When Hf0.5Ti0.5O2 (orthorhombic alpha-PbO2 type, disordered, Pbcn) is measured, the formation enthalpy is -3.513 eV/atom (powder, 298 K, oxide-melt solution calorimetry with tabulated oxide enthalpies). ordered Hf0.5Ti0.5O2 [C2/m, #12] was studied in DFT-PBEsol, where its formation energy equals -3.37 eV/atom.
Within MACE-MPA-0+D3(BJ) (machine-learned potential), a neutral Te-on-Sb antisite (site 2 of 3) in BiSb3SeTe5 [Cm] (30-atom cell, from the pure elements) is found to have a formation energy of 0.70 eV.
Within DFT (LDA), TaTiPN [I-4m2] is found to have a volume of 12.7 Å³/atom.
ordered AlP0.75Sb0.125As0.125 [R3m, #160] was studied in GFN1-xTB (tight binding) (remark: doubtful: the cell and its end members may not have kept one structure), where its energy of mixing from Al4P3As and Al4P3Sb in the R3m structure equals -0.370 meV/atom.
Within DFT-PBEsol, Te2Se [C2, #5] is found to have a shortest distance between two atoms of 2.706 Å.
Within DFT-r2SCAN, substitutional copper on the chromium site (Cu_Cr) in TiCrP [P-62m, #189] (1 of 9 replaced) is found to have a density of states within about 0.4 eV of the Fermi level of 0.509 states/eV per atom.
Within DFT-PBEsol, substitutional palladium on the ruthenium site (Pd_Ru) in Ru2IrAg [Pmmm, #47] (with 25% palladium) is found to have a density of states within about 0.4 eV of the Fermi level of 1.134 states/eV per atom.
A neutral N vacancy (site 3 of 4) in In3Al3N4As2 [P3m1] (36-atom cell) was studied in DFT-PBEsol, where its density of states within about 0.4 eV of the Fermi level equals 0.141 states/eV per atom.
A sheet of Cd4I3Br3Cl2 was studied in DFT-r2SCAN (remark: doubtful), where its ionization energy equals 6.77 eV.
A (001) slab of manganese disulphide (MnS2) [Pa-3, #205] (8.3 Å thick film) was studied in DFT-PBE, where its net magnetic moment equals 0.76 μB/atom.
Experiment gives TiCo2Sn (Fm-3m) a saturation moment per atom of 0.49 μB (full Heusler). Within DFT-PBEsol, Heusler TiCo2Sn [Fm-3m] is found to have a net magnetic moment of 0.50 μB/atom.
Substitutional fluorine on the oxygen site (F_O) (site 5 of 6) in Mg2CdZn3O6 [P3m1, #156] (1 of 18 replaced) was studied in DFT-PBE (remark: doubtful), where its net spin moment of the cell equals 0.124 μB and its largest spin moment on one atom equals 0.009 μB.
Within DFT (LDA), a neutral native zirconium interstitial (Zr_i) in NaCl-type zirconium monoarsenide (32-atom supercell, Zr-rich conditions) is found to have a formation energy of 5.77 eV.
Within optB88-vdW, Nb6AlIn [Pm-3] is found to have a density of states within about 0.4 eV of the Fermi level of 1.282 states/eV per atom.
Experiment gives CdF2 (Fm-3m) an ionisation energy of 11.7 eV (photoemission threshold, UPS). A (110) slab of cubic cadmium difluoride (9.4 Å thick film) was studied in HSE06@PBE, where its ionization energy equals 8.92 eV.
Within rSCAN, a sheet of ScGeSbTe4 [R3m] (1 layer) (remark: doubtful) is found to have an ionization energy of 5.04 eV.
zinc-blende Si0.5Ge0.5 [F-43m, #216] was studied in GFN1-xTB (tight binding), where its shear modulus (Hill average) equals 39.22 GPa, its Young's modulus (Hill average) equals 100.5 GPa, its elastic constant C11 equals 114.5 GPa, its elastic constant C12 equals 57.30 GPa and its elastic constant C44 equals 48.46 GPa.
Within DFT-HSE06, YScIn4Al2N8 [Fmm2, #42] (remark: doubtful: it includes the strain energy of another functional's geometry) is found to have an energy of mixing from ScIn2AlN4 and YIn2AlN4 in the Pmm2 structure of 2.677 meV/atom.
Within DFT-PBE, a (010) slab of CoNiGeSi [Pmn2_1, #31] (16.0 Å thick film) is found to have a density of states within about 0.2 eV of the Fermi level of 0.644 states/eV per atom.
Within DFT-r2SCAN, the (11-20) surface of CdScInO4 [R3m] (5.2 Å film) is found to have an ionization energy of 5.53 eV.
Within HSE06+D4, a neutral missing gallium atom (v_Ga) (site 2 of 3) in In2Ga3AlP6 [P3m1, #156] (36-atom supercell) (remark: doubtful: the moment doesn't fit the electron count, so bands are partly filled on this k-mesh) is found to have a calculated widest gap near the Fermi level of 1.048 eV, a calculated gap between filled and empty levels of 0.000 eV, a net spin moment of the cell of 2 μB and a largest spin moment on one atom of 0.272 μB.
Within SevenNet-l3i5 (machine-learned potential), a neutral H interstitial in HfZr2TiO8 [Pm] (24-atom cell, from the pure elements) is found to have a formation energy of 0.99 eV.
Within DFT-PBE, a neutral Be-on-Ti antisite (next to 6 Be, 2 Ga and 6 Ti) in Be2GaTi3 [P-3m1] (36-atom cell, from the pure elements) (remark: doubtful: it includes the strain energy of another functional's geometry) is found to have a formation energy of 0.37 eV.
Within DFT-PBE, a (11-20) slab of CsRbSnF6 [P3m1, #156] (12.4 Å thick film) is found to have an ionization energy of 8.00 eV.